When TiNbO4 (P-4m2) is calculated with SevenNet-0 (machine-learned potential), the volume is 10.4 Å3/atom.
We ran PBEsol on cubic CaTiO₃ (at 3 GPa) and found that its volume is 11.2 Å3/atom. As measured, CaTiO3 (Pnma) at ambient pressure has a volume of 11.18 Å³/atom (diffraction).
When Ba₂ZrHfO₆ (P4/mmm) is calculated with SevenNet-0 (machine-learned potential), the volume is 15.1 Å3/atom.
When MnFePt6 (P4/mmm) (+1.6% biaxial strain in the (100) plane) is calculated with PET-OMat-S (machine-learned potential), the volume is 15.2 Å3/atom.